{"formula": "Ca6Ni2Zn3As6", "sg": "P-62m", "xc": "r2SCAN+rVV10", "compression modulus [GPa]": 56}
{"formula": "Sr2ZnIrO6", "sg": "I4/m", "xc": "r2SCAN+rVV10", "compression modulus [GPa]": 155}
{"formula": "SrLa3Al2Ir2O12", "sg": "P1", "xc": "r²SCAN", "maximum local moment m_max [μ_B]": 0.23, "magnetization [T]": 0.05, "Fermi-level spin polarization magnitude [%]": 80, "energy gain of the FM state over the most stable alternative spin configuration [meV per magnetic atom]": 8}
{"formula": "CuIn31P31At", "sg": "Cm", "xc": "r2SCAN+rVV10", "magnetization M [μB/atom]": 0.0}
{"formula": "CsHfReN4", "sg": "P-3", "case": "(0001)-oriented surface", "xc": "r2SCAN+rVV10", "remark": "may be polar", "specific surface energy [J m-2]": 0.6}
{"formula": "ordered In0.5Ga0.5Bi", "sg": "I-42d", "xc": "r2SCAN+rVV10", "compression modulus [GPa]": 41}
{"formula": "Ir8Zn4GaSi3", "sg": "P4/mmm", "xc": "r²SCAN", "density ρ [g/cm3]": 15.25, "energy above the lowest-energy combination of other phases [meV atom⁻¹]": 39, "cohesive energy of the solid [eV atom⁻¹]": 5.45, "total density of states (TDOS) at E_F [per eV per atom]": 0.21}
{"formula": "TaS2", "sg": "P6_3/mmc", "case": "(0001)-oriented surface", "xc": "r²SCAN", "vacuum work function [eV]": 6.0, "experiment": "TaS2 (P63/mmc): work function 5.6 eV"}
{"formula": "FePtSi", "sg": "Pnma", "xc": "r²SCAN", "calculated VBM–CBM gap [eV]": 0.0}
{"formula": "Li2PdPtIn", "sg": "R3m", "xc": "r²SCAN", "atomic volume [Å3/atom]": 16}
{"formula": "Na4AgAsSe", "sg": "Imma", "xc": "r²SCAN", "modulus of elasticity in shear [GPa]": 16, "elastic modulus [GPa]": 40}
{"formula": "TmRu2Si2", "sg": "I4/mmm", "xc": "r²SCAN", "remark": "4f moments left out", "magnetization M [μB/atom]": 0.0}
{"formula": "V7FeB8", "sg": "Pmm2", "xc": "r²SCAN", "maximum local moment m_max [μ_B]": 2.03, "magnetization [T]": 0.00, "Fermi-level spin polarization magnitude [%]": 0.00, "energy gain of the FM state over the most stable alternative spin configuration [meV per magnetic atom]": -20}
{"formula": "U4Hf5P10", "sg": "C2/m", "xc": "r²SCAN", "formation energy from the elements [eV atom⁻¹]": -1.3}
{"formula": "Li4ThBi2Te", "sg": "R-3m", "xc": "r2SCAN+rVV10", "modulus of elasticity in shear [GPa]": 23, "elastic modulus [GPa]": 57}
{"formula": "Pd2AuAl", "sg": "P4/mbm", "xc": "r²SCAN", "magnetization M [μB/atom]": 0.0}
{"formula": "Ag2TiS3", "sg": "P3", "case": "Cl on S's site", "xc": "r2SCAN+rVV10, against HSE06's band edges", "donor transition level of the dopant below the conduction-band minimum [eV]": 0.18, "energy separation between the deepest defect level and the nearest band edge [eV]": 0.18}
{"formula": "Ni3GaGe4Si", "sg": "Imm2", "xc": "revTPSS", "density ρ [g/cm3]": 7.14, "total density of states (TDOS) at E_F [per eV per atom]": 0.30}
{"formula": "zircon-type ZrSiO4", "case": "P-on-Si substitution", "xc": "r2SCAN, against HSE06's band edges", "donor ionization energy ΔE_D from the conduction band edge [eV]": 0.98, "energy separation between the deepest defect level and the nearest band edge [eV]": 0.98}
{"formula": "KCdP", "sg": "P6_3/mmc", "case": "(11-23)-oriented surface", "xc": "r²SCAN", "specific surface energy [J m-2]": 0.5}
{"formula": "GaAl4As3P2", "sg": "P2_1", "xc": "HSE06", "formation energy from the elements [eV atom⁻¹]": -0.6}
{"formula": "NaY11Zr3TcO24", "sg": "P1", "xc": "r²SCAN", "density ρ [g/cm3]": 5.15, "energy above the lowest-energy combination of other phases [meV atom⁻¹]": 80, "cohesive energy of the solid [eV atom⁻¹]": 7.02}
{"formula": "Mg3Zn7F20", "sg": "P2/m", "xc": "r²SCAN", "magnetization M [μB/atom]": 0.0}
{"formula": "SrMgGe", "sg": "Pnma", "xc": "r2SCANh", "calculated smallest direct band-gap energy E_g,dir [eV]": 0.64, "calculated energy gap including spin-orbit interaction [eV]": 0.58, "density ρ [g/cm3]": 3.98, "energy above the lowest-energy combination of other phases [meV atom⁻¹]": 12}
{"formula": "NaSbO3", "sg": "R-3c", "xc": "HSE06", "calculated VBM–CBM gap [eV]": 2.8, "experiment": "NaSbO3 (ilmenite, R-3): band gap 3.6 eV"}
{"formula": "RbKSn2O3", "sg": "R-3m", "case": "In-on-Sn substitution", "xc": "the study of a defect (r2SCAN, against HSE06's band edges, with one trapped carrier's self-interaction removed)", "defect formation energy E_f (E_F at midgap, most favorable chemical potentials) [eV]": 0.39}
{"formula": "Lu3Hf2TiC4", "sg": "P-3m1", "xc": "r²SCAN", "compression modulus [GPa]": 123}
{"formula": "Th3Pt4", "sg": "R-3", "case": "(10-10)-oriented surface", "xc": "r²SCAN", "specific surface energy [J m-2]": 1.3}
{"formula": "Ag4HgCdGe2S8", "sg": "P-4", "xc": "r²SCAN", "clamped-ion permittivity ε_∞ computed with the r2SCAN functional": 7.00}
{"formula": "Ta6C5", "sg": "C2/m", "case": "(131) surface", "xc": "BEEF-vdW, on RPBE's structures", "energy of adsorption E_ad of oxygen at the BEEF-vdW level [eV]": -1.37}
{"formula": "Ti13Pt19N6", "sg": "Pm-3m", "xc": "r²SCAN", "compression modulus [GPa]": 246}
{"formula": "Sr3LaAl2Ta2O12", "sg": "P-4m2", "xc": "r²SCAN", "remark": "the magnetic order is undecided", "magnetization M [μB/atom]": 0.0}